Simulation summary

As measured, USbTe (P4/nmm) has a volume of 28.15 Å³/atom (diffraction). DFT-PBEsol predicts that USbTe (P4/nmm) has a volume of 26.5 Å³/atom. r2SCAN+SOC gives a neutral Ba self-interstitial (Ba_i) in Ba4SrSn3O12 (Im-3m) (40-atom cell, from the pure elements) (remark: doubtful: it includes the strain energy of another functional's geometry) a formation energy of -0.10 eV. N12-SX predicts that Ga2AlP2Sb (0 1 0) (Cm) (6.0 Å film) has a theoretical smallest direct gap of 0.997 eV. DFT-r2SCAN predicts that a Ta substitutional on Hf (Ta_Hf) in HfZrO4 (HZO) (I4_1md) (1 in 4) has a substitution energy of 3.51 eV. r2SCAN+D3(BJ) predicts that Pb8O15Br (Imm2) has a theoretical gap between filled and empty levels of 0.000 eV. MACE-MPA-0 (machine-learned potential) gives Ca2IrRhSi2 (P21/m) an elastic Debye temperature of 333.9 K. DFT-PBEsol gives the (10-10) surface of PbAl2ZrO6 (P-3m1) (6.0 Å film) a surface energy of 0.35 J/m2. PET-OMAD-S (machine-learned potential) predicts that the (0001) surface of Ta5W2 (R-3m) (13.0 Å film) has a surface energy of 3.21 J/m2. DFT (LDA) gives Zn3V2O8 (zinc orthovanadate) (Cmce) (remark: doubtful: it includes the strain energy of another functional's geometry) a formation energy of -2.22 eV/atom. DFT-PBEsol gives CaMgTeSO8 (P3m1) a highest zone-centre vibration of the computed cell of 1098 cm⁻¹. PET-MAD-S 1.6 (machine-learned potential) gives In2Ga2SeTe3 (Cm) a volume of 26.6 Å³/atom. r2SCAN+rVV10 gives a neutral Ti vacancy in Ba2TiFeO6 (Fm-3m) (40-atom cell, from the pure elements) a formation energy of 11.43 eV. DFT (LDA) gives a neutral Pd monovacancy (V_Pd) in a sheet of Pd2Se3 (20-atom cell) a work function of 5.42 eV. DFT-HSE06 predicts that the (11-20) surface of RbNbCl6 (R-3m) (4.8 Å film) has a theoretical band gap of 3.63 eV. GFN1-xTB (tight binding) gives TiVN2 (P4/mmm) a volume of 8.3 Å³/atom. DFT (LDA) predicts that an As substitutional on O (As_O) (site 3 of 4) in Na2H2Ni3P2O10 (P-1) (1 in 20) (remark: doubtful: the moment doesn't fit the electron count, so bands are partly filled on this k-mesh) has a net spin moment of the cell of 10.89 μB and a largest spin moment on one atom of 1.541 μB. rVV10 predicts that IrI3 (iridium(III) iodide) (C2/m) has a hole mass (harmonic mean over directions) of 1.349 m_e. r2SCAN+SOC gives BaRh2GaAs (1 0 0) (I4mm) (6.3 Å film) (remark: doubtful: it includes the strain energy of another functional's geometry) a surface energy of 1.18 J/m2. MS-B86bl predicts that BaIrSnGe (P4/nmm) has a density of states within about 0.2 eV of the Fermi level of 0.375 states/eV per atom. r2SCAN+rVV10 gives a 2D sheet of CoSeBr (C2/m) (1 layer) a hole mass (harmonic mean over directions) of 1.238 m_e. DFT-r2SCAN gives the (101) surface of Pt4Au (I4/m) (10.0 Å film) a work function of 5.20 eV. DFT-r2SCAN gives Zr2TiS6 (C2/m) a theoretical smallest direct gap of 0.878 eV. DFT-PBEsol gives ScGaO3 (C2/c) a hole mass (harmonic mean over directions) of 2.273 m_e, a shear modulus (Hill average) of 64.55 GPa, a Young's modulus (Hill average) of 170.8 GPa, a Poisson's ratio (Hill average) of 0.323 and a longitudinal speed of sound in a polycrystal of 7.306 km/s. DFT-r2SCAN predicts that Pb3SeTe2 (Pmmn) has a volume of 33.1 Å³/atom. DFT-r2SCAN gives Ti2Ni2AlBi (I-42d) a formation energy of -0.46 eV/atom. DFT-r2SCAN gives TiRhAs (10-10) (P-62m) (11.1 Å film) a mean distance to the nearest neighbour of 2.496 Å, a distance between the film's outermost nuclei of 9.696 Å and a shortest distance between two atoms of 2.411 Å. WC+SOC gives Cs2Rb2AgAuP2 (C2) a mean electron effective mass of 0.47 m_e. DFT-PBEsol predicts that Sr2CaLaNi8 (R3m) has a volume of 15.7 Å³/atom. DFT-PBEsol gives CsLiI2 (P4/nmm) a volume of 40.0 Å³/atom. DFT-r2SCAN gives Ta2Nb2CrN5 (1 1 0) (I4mm) (8.6 Å film) (remark: not the ground state) a surface energy of 1.41 J/m2. DFT-r2SCAN predicts that a Hg substitutional on In (Hg_In) in Mg3La3AuIn2 (P31m) (1 in 12) has a lattice constant a of 7.771 Å, a lattice constant c of 4.742 Å, a mean distance from the doped site to its 9 nearest neighbours of 3.241 Å and a change in volume per atom of -0.373 %. r2SCAN+rVV10 predicts that a neutral Br self-interstitial (Br_i) in YbBi2O4Br (P4/mmm) (32-atom cell) has a density of states within about 0.4 eV of the Fermi level of 0.360 states/eV per atom.